DFT results

With r2SCAN+D4, we obtain for H2PO2Cl (space group P1) a cell volume per atom of 15.1 Å³/atom.

Calculations on CsMnHP3O10 (space group C2) with r²SCAN yield a cell volume per atom of 14.6 Å³/atom. When CsMnHP3O10 (C2) is measured, the volume is 14.49 Å³/atom (diffraction).

Calculations on Ag2CuSbS3 (space group Cc) with r2SCAN+rVV10 yield a cell volume per atom of 20.9 Å³/atom.

Calculations on Mn2Rh3Ge (space group P-3m1) with r²SCAN yield a cell volume per atom of 13.8 Å³/atom.

Calculations on Mn5CH3 (space group Cmcm) with PBEsol yield a cell volume per atom of 6.9 Å³/atom.

Calculations on NiMnS2 (space group R-3m) with r²SCAN yield a cell volume per atom of 15.5 Å³/atom.

Calculations on TiNiAs (space group P-62m) with r²SCAN yield a cell volume per atom of 13.7 Å³/atom.

With r2SCAN+U, we obtain for Rb2CoFeO4 (space group Pc) a cell volume per atom of 16.9 Å³/atom.